First-principles data

CdZnSSe (No. 31) / HSE06 hybrid DFT / theoretical largest gap near EF: 2.263 eV / theoretical E_gap (HOMO-LUMO): 2.263 eV [measured: Cd0.5Zn0.5S0.5Se0.5 (wurtzite, P63mc): band gap = 2.45 eV (film, 300 K, optical transmission)]